| formula | space group | method | ΔEf [eV/atom] | expt. |
|---|---|---|---|---|
| lead bromofluoride (PbBrF) | P4/nmm | HSEsol | -1.72 | - |
| LuCo3 | R-3m | optB88-vdW | -0.25 | - |
| cubic gallium(III) arsenide | - | optB86b-vdW | -0.33 | formation enthalpy = -0.455 eV per atom (at 298 K, by tin solution calorimetry) |
| LiClO4 | Pnma | revPBE | -0.41 | formation enthalpy = -380.7 kJ/mol (298 K) |
| half-Heusler CoZrSb | F-43m | rev-vdW-DF2 | -0.77 | - |
| hydroxyl topaz (Al2SiO6H2) | Pnma | r2SCAN | -2.61 | - |
| Tl2CdSnSe4 | I-42m | B3LYP | -0.55 | - |
| β-nickel monosulfide | - | PBEsol | -0.46 | formation enthalpy = -82 kJ/mol (millerite, 298.15 K) |
| antimony sulfobromide (SbSBr) | Pnma | rVV10 | -0.48 | - |
| CeNi2Al3 | P6/mmm | BLYP | -0.65 | - |
| D88 Zr5Si3 | - | RPBE | -0.81 | formation enthalpy = -146.7 kcal/mol (298 K) |
| sodium lutetium sulfide (NaLuS2) | R-3m | PBE | -1.83 | - |